Simulation summary

In2Ga3YN6 in P3m1, -0.75% biaxial strain in the (0001) plane by HSE06@PBE → calculated band gap 1.61 eV
ordered InTe₀.₅Se₀.₂₅S₀.₂₅ in P3m1, +0.75% isotropic strain within the (0001) plane by PBE+D3(BJ) → calculated smallest direct gap 0.178 eV
AsTaTe₄ in Cmmm by LDA → calculated band gap 0.00 eV
AsSbSeTe₂, nanosheet by PBE (remark: doubtful) → ionization energy 5.50 eV
CuPt-ordered In2PAs in R3m, -0.5% uniaxial strain along [0001] by LDA → lowest optical phonon at the zone centre (negative if imaginary) 45.84 cm⁻¹
NbS2 in P-3m1 by PBE+D3(BJ) (remark: without LO-TO splitting) → highest zone-center phonon 406 cm⁻¹; vs experiment: NbS2 (3-layer polytype, R3m): highest zone-centre phonon 450 cm⁻¹ (Raman spectroscopy)
ordered WSe₁.₅Te₀.₅ in P3m1 by optB88-vdW → calculated band gap 0.85 eV
ruthenia in Pa3̄ by PBEsol → volume 9.3 Å³ per atom; vs experiment: RuO2 (P42/mnm): volume 10.46 Å³/atom (diffraction)